Calculations on GaB3As3Sb in Cm, no. 8 with DFT (PBEsol) yield a mean atomic volume of 16.6 Å³ per atom.

With PET-OMAD-S+D3(BJ) (machine-learned potential), we obtain for α-HgS a mean atomic volume of 21.5 Å³ per atom. When it is measured, the volume is 23.55 Å³/atom (diffraction).

With DFT (PBEsol), we obtain for Ba2As in I4/mmm, no. 139 a mean atomic volume of 35.7 Å³ per atom. In experiments on it, the volume is 38.07 Å³/atom (diffraction).

Calculations on Cs2KRbAu4Se4 in Imm2 (+1% uniaxial strain along [100]) with r2SCAN meta-GGA yield a mean atomic volume of 34.8 Å³ per atom.

Calculations on Mg2PbSiSb4 in I-4, no. 82 (-1.6% biaxial strain in the (001) plane) with HSE12 yield a mean atomic volume of 32.4 Å³ per atom.

With HSE06 hybrid DFT, we obtain for PtAl5 in P-3m1 a mean atomic volume of 15.9 Å³ per atom.

With r2SCAN meta-GGA, we obtain for BiSF in P6_3mc, no. 186 a mean atomic volume of 21.8 Å³ per atom.

Calculations on Ag5BrI4 in I4/mmm with r2SCAN meta-GGA yield a mean atomic volume of 27.9 Å³ per atom.

Calculations on PtTeSe in P3m1 with PET-OMAD-S (machine-learned potential) (remark: doubtful: it relaxed to a cell whose proportions differ from the given one's by over 8%) yield a mean atomic volume of 22.0 Å³ per atom.

With PET-OMAD-S (machine-learned potential), we obtain for HfPt2Ga in P63/mmc (+0.75% biaxial strain in the (11-20) plane) a mean atomic volume of 16.9 Å³ per atom.

Calculations on Ni3Ge in I4/mmm, no. 139 with r2SCAN+rVV10 yield a mean atomic volume of 10.9 Å³ per atom.

Calculations on Mg2ZnCdSn2O8 in Imm2 with r2SCAN+D3(BJ)-ATM yield a mean atomic volume of 12.0 Å³ per atom.